crystal  symmetry  system  measured  theory  remark  result
Li2SiSe3  #9  -  -  PET-OMat-S+D3(BJ) (machine-learned potential)  -  arithmetic mean of the Voigt and Reuss shear moduli 13.01 GPa; VRH-averaged elastic modulus E 34.65 GPa; Poisson's ratio ν_H in the Hill approximation 0.332; longitudinal sound velocity v_l (polycrystalline) 3.829 km s⁻¹; v_t (polycrystal) 1.919 km s⁻¹; Debye temperature from elastic wave velocities 229.2 K
MnNi3  #139  -  MnNi3 (Pm-3m): volume = 11.60 Å³/atom (diffraction)  DFT (PBEsol)  -  V/N 10.8 Å^3/atom
ZrNi5As  #123  -  -  SevenNet-0 (machine-learned potential)  -  E_form -0.35 eV/atom
Ti3VWN5  #160  -  -  TM  -  DOS near E_F (about ±0.2 eV) 0.484 states/eV per atom
RuInO4  #14  +3% biaxial strain in the (001) plane, other dimensions held  -  r2SCAN meta-GGA  -  spin polarisation near the Fermi level 55.72 %; largest local spin magnetic moment μ_spin 2.011 Bohr magnetons; E_strained − E_unstrained 23.33 meV atom⁻¹; average in-plane normal stress (+ tensile, − compressive) 10.41 GPa
Mg2CdZn2Se5  I-4m2  -  -  WC  without LO-TO splitting  highest phonon wavenumber at q = 0 (without LO–TO splitting) 340 cm^-1
CoCu2Sn4  #12  -  -  HSE12  -  theoretical bandgap energy 0.00 eV
C5H5Br2N  #29  -  -  evGW0@r2SCAN  -  theoretical bandgap energy 5.58 eV
RhCo2Ni2Al5  #123  -  -  HSE06 hybrid DFT  -  lowest zone-center optical phonon frequency (negative if imaginary) 95.75 cm^-1
InAl5Sb6  #6  -  -  mBJ  doubtful: the result may have an error that comes from the set-up or the analysis  electron effective mass 0.19 m0
W  Im-3m  -2.25% uniaxial strain along [111], other dimensions held  -  WC  -  DOS near E_F (about ±0.2 eV) 0.460 states/eV per atom; ⟨v_F⟩ 8.201 10⁵ m/s; uniaxial stress (tension positive) -13.05 GPa
MnPt3  #123  -  MnPt3 (Cu3Au type, Pm-3m): ordered moment = 3.6 μB (for Mn, 77 K, neutron diffraction and magnetization)  DFT (PBEsol)  -  DOS near E_F (about ±0.4 eV) 0.904 states/eV per atom; largest local spin magnetic moment μ_spin 3.250 Bohr magnetons
Zr5Zn2C3  #166  -  -  optB86b-vdW  -  DOS near E_F (about ±0.2 eV) 0.625 states/eV per atom
Fe3Pd3Pt2  #47  -  -  TPSS  -  DOS near E_F (about ±0.2 eV) 0.719 states/eV per atom; spin polarisation near the Fermi level -47.97 %; largest local spin magnetic moment μ_spin 3.202 Bohr magnetons
NbSn2S5Se  #156  -0.75% uniaxial strain along [11-20]  -  r2SCAN+rVV10  -  DOS near E_F (about ±0.2 eV) 0.258 states/eV per atom; E_strained − E_unstrained 0.542 meV atom⁻¹; uniaxial stress (tension positive) -1.008 GPa
Mn5CoNi  R3m  -2% biaxial strain in the (0001) plane  -  MEAM (force field)  -  V/N 11.8 Å^3/atom
NbPtS2Se2  Pm  at 2 GPa  -  OFR2  -  DOS near E_F (about ±0.2 eV) 0.499 states/eV per atom
Fe7Pt2Ni5  #123  -  -  PET-OMat-S (machine-learned potential)  -  incompressibility 160 GPa
BiF3  Cmcm  -  BiF3 (cubic, Fm-3m): refractive index = 1.74 (at 589 nm)  G0W0+BSE  -  reflectance at 589 nm 10.56 %; refractive index at 589 nm 1.963
LiTaTe2  #194  -  -  DFT (PBEsol)  -  C13 36.79 GPa; C33 80.05 GPa; C44 36.30 GPa; Poisson's ratio ν_H in the Hill approximation 0.234; longitudinal sound velocity v_l (polycrystalline) 3.582 km s⁻¹; v_t (polycrystal) 2.110 km s⁻¹
Sb7PS12  #6  -  -  rev-vdW-DF2  -  hole conductivity effective mass (directional harmonic mean) 0.818 m0
Mn2CoN  #187  -  -  r2SCAN meta-GGA  doubtful: the run may have ended in a false, metastable or unconverged electronic or spin state  magnetic moment per atom 0.94 μB/atom
TaSi3C4  #38  at 6 GPa  -  BEEF-vdW  -  V/N 11.2 Å^3/atom
Mg3La4Ge  #123  -  -  DFT-LDA  -  DOS near E_F (about ±0.2 eV) 1.012 states/eV per atom
Rb4ZnCdGeSn  Cm  -  -  MACE-MPA-0 (machine-learned potential)  -  lowest zone-center optical phonon frequency (negative if imaginary) 33.87 cm^-1
VCo2Pt  #123  -  -  SevenNet-0 (machine-learned potential)  without LO-TO splitting  highest phonon wavenumber at q = 0 (without LO–TO splitting) 203 cm^-1
monoclinic benzene (C6H6)  #14  at 1 GPa  -  DD-r2SCANH  -  theoretical bandgap energy 6.75 eV
Si4AsN3O2  P1  P1 order with 42% unlike pairs  -  DFT-LDA  doubtful: it includes the strain energy of another functional's geometry  relative energy vs. the P1 ordering with 54% heteroatomic pairs -25.54 meV atom⁻¹
CuMoFe2Pt4  #123  +1.5% biaxial strain in the (001) plane  -  DFT (PBEsol)  -  a-axis length 2.757 angstrom; cell length c 14.65 angstrom; ρ 15.68 g/cm^3; mean NN distance 2.653 angstrom; min. Mo–1NN distance 2.755 angstrom; distance from molybdenum to the furthest atom in its first coordination sphere 2.757 angstrom
C12H12S4  P21/c  at 4 GPa  -  r2SCAN+D3(BJ)  -  theoretical E_g (direct) 1.168 eV
Zr2WReS8  #25  -  -  r2SCAN+D3(BJ)  -  DOS near E_F (about ±0.4 eV) 0.358 states/eV per atom
Ag2HfBr5I  #107  -  -  M11  -  theoretical bandgap energy 7.44 eV